CaCu3Ni4V16O48 (No. 5) | DFT-HSE06 | volume: 13 Å³ per atom
Zr3WN6 (No. 73) | DFT-r2SCAN | volume: 12 Å³ per atom
Pb2Bi2Se5 (No. 164) | vdW-DF-cx | volume: 28 Å³ per atom
GeSb2Se4 (No. 160) | r2SCAN+rVV10 | volume: 26 Å³ per atom
Hf4ZrC5 (No. 87) | DFT-PBEsol | volume: 12 Å³ per atom
GdNi2P2 (No. 139) | DFT-r2SCAN | volume: 14 Å³ per atom
Zr6O2N (Pnnm) | DFT (LDA) | volume: 15 Å³ per atom
Ho3Zr2Sb3 (P63/mcm) | r2SCAN+rVV10 | volume: 25 Å³ per atom
Ca7TaSi4O17F (No. 7) | DFT-r2SCAN | volume: 13 Å³ per atom
NaGaO2 (R-3m) | r2SCAN+rVV10 | volume: 10 Å³ per atom [experimental value: NaGaO2 (Pna21): volume = 13.12 Å³/atom (diffraction)]
ZrSi53 (No. 216) | DFT-HSE06 | volume: 20 Å³ per atom
V3Mn2Ru (No. 164) | DFT-r2SCAN | volume: 13 Å³ per atom